| compound | symmetry | case | theory | result | measured |
|---|---|---|---|---|---|
| luzonite-type In3GaAs4 | P-43m, no. 215 | - | HSE06 | calculated least direct gap 0.58 eV; calculated band gap with spin-orbit coupling 0.45 eV | In3GaAs4 (alloy, F-43m): band gap = 0.57 eV (13 K, photoluminescence) |
| RbMgBO3 | P213 | - | r2SCAN | density 3.37 g/cm³; energy above competing phases 2 meV/atom; cohesive energy 5.47 eV/atom | - |
| Pd2Pt2Be3 | I4/mmm | (001) surface | RPBE | adsorption energy of H by RPBE -0.24 eV; adsorption energy of S by RPBE -0.81 eV; adsorption energy of H less that of S by RPBE 0.57 eV | - |
| intermetallic Ir9CdSn8Bi2 | P-3m1, no. 164 | - | r2SCAN | net moment 0.0 μB per atom | - |
| cesium hafnium rhenium nitride CsHfReN4 | P63, no. 173 | - | HSE06 | calculated least direct gap 2.78 eV | - |
| RbNb3Mo2O14 | R-3m | (0001) surface, slab: large | the study of adsorption in HSE06 (starting from r2SCAN's structures) | adsorption energy of OH by HSE06 2.71 eV | - |
| In3GaO6 | R3 | - | HSE06 | energy of formation -1.7 eV per atom | - |
| lanthanum ruthenium boride LaRu2B2 | Fddd, no. 70 | - | r2SCAN | bulk modulus 177 GPa | - |
| GeSb4S8 | F-43m, no. 216 | - | r2SCAN | volume 27 Å³ per atom | - |
| N-phase NaNbO3 | - | - | HSE06 | calculated least direct gap 4.30 eV; calculated band gap with spin-orbit coupling 4.28 eV | NaNbO3 (Pbcm): smallest direct gap = 4.45 eV (295 K, spectroscopic ellipsometry), band gap = 3.48 eV |
| intermetallic Zr9Ta3Pd32Al14 | P4mm, no. 99 | - | r2SCAN | net moment 0.0 μB per atom | - |
| Zr3C2As2 | R-3m, no. 166 | - | PBEsol | bulk modulus 165 GPa | - |
| Ta2CS2 | P321, no. 150 | - | r2SCAN+rVV10 | energy of formation -1.1 eV per atom | - |
| NaCo3O6 | C2/m | - | r2SCAN+U+rVV10 | net moment 0.0 μB per atom | - |
| Si | P-3m1, no. 164 | - | r2SCAN | volume 22 Å³ per atom | volume = 23.58 Å³/atom (diffraction) |
| calcium tin telluride Ca4Sn9Te13 | I4/m, no. 87 | - | HSE06 | calculated least direct gap 1.00 eV; calculated band gap with spin-orbit coupling 0.86 eV | - |
| strontium indium phosphide SrIn2P2 | R-3m, no. 166 | - | HSE06+D3 | energy of formation -0.7 eV per atom | - |
| calcium silver telluride Ca4AgTe5 | I4/m, no. 87 | - | r2SCAN | net moment 0.0 μB per atom | - |
| ZnAl2As2Te | Cc, no. 9 | - | a search for surface states (r2SCAN) | calculated reach of empty surface states into the gap 0.29 eV; calculated reach of filled surface states into the gap 0.00 eV; calculated part of the gap that surface states fill 0.29 eV | - |
| intermetallic Na2Y7 | P-3m1, no. 164 | - | r2SCAN+rVV10 | density 3.64 g/cm³; cohesive energy 3.57 eV/atom; states at Fermi level 0.731 per eV per atom | - |
| intermetallic Zr3Ru2Sn2 | I4/mmm, no. 139 | NSP calculation | r2SCAN | calculated band gap 0.0 eV | - |
| nickel zinc tin nitride Ni6ZnSnN2 | P4/mmm, no. 123 | - | r2SCAN | energy of formation -0.1 eV per atom | - |
| CsPdCu4AuP2 | P4/mmm, no. 123 | - | r2SCAN | net moment 0.0 μB per atom | - |
| Ba3As2S6 | R3c | - | r2SCAN, over all directions | mean electron mass 2.19 electron masses | - |
| Ca4Be3(SeO4)F12 | P-4m2, no. 115 | - | r2SCAN+rVV10 | density 3.14 g/cm³; cohesive energy 5.30 eV/atom | - |
| titanium tantalum carbide Ti2TaC3 | Immm, no. 71 | (1 3 0) surface | r2SCAN | surface energy 1.7 J/m² | - |
| ZrOSe | P213, no. 198 | - | r2SCAN | net moment 0.0 μB per atom | - |
| Ta3NbNi2 | Fmm2 | - | r2SCAN | energy of formation -0.2 eV per atom | - |
| Bi2CrV2WO14 | P-1, no. 2 | - | r2SCAN+rVV10 | net moment 0.0 μB per atom | - |
| Pt4Ga3Ge4 | P63mc | - | r2SCAN | density 11.00 g/cm³; energy above competing phases 25 meV/atom; cohesive energy 4.70 eV/atom; states at Fermi level 0.30 per eV per atom | - |
| chromium titanium oxide CrTiO4 | Cmmm, no. 65 | - | r2SCAN | mean surface energy of the equilibrium shape 0.83 J/m²; share of the equilibrium shape on its main form of face 58 %; flatness of the equilibrium shape 1.24; elongation of the equilibrium shape 1.55; sphericity of the equilibrium shape 0.87; formation energy of a 5 nm particle -2.632 eV per atom | - |
| Cu4S3 | P63/m | - | r2SCAN | volume 19 Å³ per atom | - |